First-principles data

LiVBeH$_5$ (C2/c, #15) was studied in DFT-r2SCAN, where its average volume per atom equals 8.1 Å^3/atom.
antiperovskite Rb3AuO (Pm-3m) was studied in r2SCAN+rVV10, where its average volume per atom equals 32.4 Å^3/atom. As measured, it has a volume of 33.29 Å³/atom (diffraction).
CsCoS$_2$ (Immm, #71) was studied in DFT-r2SCAN, where its average volume per atom equals 28.8 Å^3/atom.
GdScGe (I4/mmm, #139) was studied in DFT-PBE, where its average volume per atom equals 23.8 Å^3/atom.
KMo$_3$S$_3$ (P6$_3$/m, #176) was studied in r2SCAN+rVV10, where its average volume per atom equals 20.7 Å^3/atom.
Within DFT-PBE, SrIn$_2$As$_2$ (R$\bar{3}$m, #166) is found to have an average volume per atom of 29.4 Å^3/atom.
Within DFT-PBE, FeZr(BO3)2 (R-3) is found to have an average volume per atom of 10.3 Å^3/atom.
Within r2SCAN+rVV10, Ag2Hg3S4 (Pban) is found to have an average volume per atom of 25.4 Å^3/atom.
RhPt$_8$B (R3m, #160) was studied in DFT-r2SCAN, where its average volume per atom equals 14.3 Å^3/atom.
YMnB (P4/nmm, #129) was studied in r2SCAN+rVV10, where its average volume per atom equals 16.6 Å^3/atom.
SrMg$_2$P$_2$ (I4/mmm, #139) was studied in DFT-HSE06, where its average volume per atom equals 22.6 Å^3/atom.
Ba$_3$ScS$_4$Cl (I4/mcm, #140) was studied in DFT-PBE, where its average volume per atom equals 28.7 Å^3/atom.
Within DFT-r2SCAN, Co$_4$NiPt (P$\bar{6}$, #174) is found to have an average volume per atom of 11.5 Å^3/atom.
MnFe$_2$Co$_2$ (R$\bar{3}$m, #166) was studied in DFT-r2SCAN, where its average volume per atom equals 11.8 Å^3/atom.
Within DFT-r2SCAN, Fe$_5$Se$_6$ (Pmm2, #25) is found to have an average volume per atom of 23.4 Å^3/atom.
Ni2Mn5O12 (P-1) was studied in DFT-PBE, where its average volume per atom equals 10.4 Å^3/atom.
Within r2SCAN+rVV10, Rb$_3$HgBr$_5$ (I4/mcm, #140) is found to have an average volume per atom of 35.1 Å^3/atom.
Within DFT-r2SCAN, Na$_2$FeScO$_4$ (P2/m, #10) is found to have an average volume per atom of 11.1 Å^3/atom.
Within DFT-r2SCAN, NaCl-type TbN is found to have an average volume per atom of 15.0 Å^3/atom. Experimentally, it has a volume of 15.01 Å³/atom (diffraction).
Within DFT-r2SCAN, Mn4FeIr (P4mm) is found to have an average volume per atom of 14.0 Å^3/atom.
Heusler Ru$_2$TiSn (Fm$\bar{3}$m, #225) was studied in DFT-r2SCAN, where its average volume per atom equals 15.3 Å^3/atom.
Within DFT-PBE, YNiIn$_2$ (Cmcm, #63) is found to have an average volume per atom of 21.1 Å^3/atom. Experiment gives it a volume of 20.52 Å³/atom (diffraction).
Within DFT-r2SCAN, CuSO$_4$ (P4/n, #85) is found to have an average volume per atom of 14.0 Å^3/atom. When CuSO4 (Pnma) is measured, the volume is 11.27 Å³/atom (100 K, diffraction).
Within DFT-PBE, 211 MAX phase Cr$_2$AlC is found to have an average volume per atom of 11.2 Å^3/atom.
K$_2$YIO$_6$ (Fm$\bar{3}$m, #225) was studied in DFT-PBE, where its average volume per atom equals 14.4 Å^3/atom.
Within DFT-r2SCAN, LuTiTaO$_6$ (Pna2$_1$, #33) is found to have an average volume per atom of 11.5 Å^3/atom.
Mn3Co3BP2 (P-62m) was studied in DFT-r2SCAN, where its average volume per atom equals 10.7 Å^3/atom.
Within r2SCAN+rVV10, TaPO$_2$N$_2$ (Cmcm, #63) is found to have an average volume per atom of 11.3 Å^3/atom.
Within r2SCAN+rVV10, Cu(AsF$_6$)F (Imma, #74) is found to have an average volume per atom of 13.0 Å^3/atom.
TaNbBi$_2$ (P2$_1$/m, #11) was studied in DFT-PBE, where its average volume per atom equals 25.7 Å^3/atom.
Na4CuAuAs2 (C2/m) was studied in DFT-r2SCAN, where its average volume per atom equals 21.4 Å^3/atom.
Within DFT-r2SCAN, CsCu$_3$O$_4$ (P4/mmm, #123) is found to have an average volume per atom of 18.1 Å^3/atom.